DFT results

P4 Pt2 Zr3 [P3̄m1, #164] was studied in r2SCAN, where its volume equals 18 Å³/atom.

O5 Pb2 Si1 [C2/c, #15] was studied in r²SCAN+rVV10, where its volume equals 14 Å³/atom.

B1 Ru2 [P6₃/mmc, #194] was studied in r2SCAN, where its volume equals 11 Å³/atom.

Within r2SCAN, Rh3 Ti6 Y1 [P4/nmm, #129] is found to have a volume of 17 Å³/atom.

TlInCl6 [C2] was studied in r²SCAN+rVV10, where its volume equals 27 Å³/atom.

Cd1 Na2 O4 Si1 [I4̄, #82] was studied in PBEsol, where its volume equals 14 Å³/atom.

In the lab, Ti5Si3 (P63/mcm) shows a volume of 15.57 Å³/atom (diffraction). Mn5Si3-type pentatitanium trisilicide was studied in r2SCAN, where its volume equals 15 Å³/atom.

In experiments on BaSi (Cmcm), the volume is 30.97 Å³/atom (diffraction). Within PBE, BaSi (barium monosilicide) [Pnma, #62] is found to have a volume of 31 Å³/atom.

Measurements on Th2N2Te (I4/mmm) find a volume of 21.81 Å³/atom (diffraction). Th2N2Te [P-3m1] was studied in r2SCAN, where its volume equals 22 Å³/atom.

Within r2SCAN, Ag3 Al3 O16 P4 [P1̄, #2] is found to have a volume of 11 Å³/atom.

When Pd1 Sb1 Te1 (P213) is measured, the volume is 23.27 Å³/atom (diffraction). Pd1 Sb1 Te1 [P2₁3, #198] was studied in r2SCAN, where its volume equals 24 Å³/atom.

Cl6 Ho1 In1 [R3̄, #148] was studied in r²SCAN+rVV10, where its volume equals 25 Å³/atom.